Calculated properties

GGA-PBEsol gives chalcopyrite ZnSiP2 a bulk modulus B of 93 GPa. When ZnSiP2 (I-42d) is measured, the bulk modulus is 97.5 GPa (powder).